First-principles data

CaDy$_3$Mn$_4$Si$_4$ (P4mm) was studied in r²SCAN, where its V/N equals 19.4 Å³/atom.

Zr$_3$S (Cmcm) was studied in GGA-PBEsol, where its V/N equals 18.8 Å³/atom.

Within r²SCAN, ScAlB$_3$ (R$\bar{3}$m) is found to have a V/N of 10.2 Å³/atom.

Measurements on V4O7 (P-1) find a volume of 9.82 Å³/atom (diffraction). Within HSEsol, Magnéli phase tetravanadium heptoxide is found to have a V/N of 9.8 Å³/atom.

CuBe$_2$GaTe$_4$ (I$\bar{4}$) was studied in r²SCAN, where its V/N equals 24.8 Å³/atom.

Within HSE06, LiBiSn$_3$Te$_5$ (R3m) is found to have a V/N of 31.4 Å³/atom.

KNdO$_2$ (R$\bar{3}$m) was studied in r²SCANh, where its V/N equals 17.7 Å³/atom.

Within HSE06+D3, 4H-cadmium bromide is found to have a V/N of 28.0 Å³/atom.

In the lab, Cu2CdSiS4 (Pmn21) shows a volume of 19.24 Å³/atom (diffraction). wurtz-stannite Cu$_2$CdSiS$_4$ was studied in HSE06, where its V/N equals 19.5 Å³/atom.

Within r²SCAN, Ti2V3C4 (C2/m) is found to have a V/N of 10.3 Å³/atom.

Within r²SCAN, Ca2HgZnS4 (I-4) is found to have a V/N of 26.4 Å³/atom.

Within HSE06+D3, zirconium disulfide (P$\bar{3}$m1) is found to have a V/N of 21.4 Å³/atom.

Within r²SCAN, YMoN$_2$ (C2/m) is found to have a V/N of 11.8 Å³/atom.

In experiments on SnO2 (P42/mnm), the volume is 11.92 Å³/atom (diffraction). Within r²SCAN, tin dioxide (Fdd2) is found to have a V/N of 21.6 Å³/atom.

As measured, TlPO4 (Cmcm) has a volume of 12.73 Å³/atom (diffraction). CrVO4-type thallium(III) phosphate was studied in r²SCAN+rVV10, where its V/N equals 12.9 Å³/atom.

CaGe3Se4 (R3m) was studied in r²SCAN+rVV10, where its V/N equals 24.2 Å³/atom.